At the MACE-MPA-0 (machine-learned potential) level, YC2 [P6/mmm] shows an average volume per atom of 10.2 Å³ per atom. When YC2 (I4/mmm) is measured, the volume is 13.95 Å³/atom (diffraction).
At the DFT (LDA) level, LaCuP2 [I-4m2] shows a density of states N(E) averaged over approximately EF ± 0.2 eV of 0.216 states/eV per atom and an average band velocity magnitude at EF of 5.062 10⁵ m/s.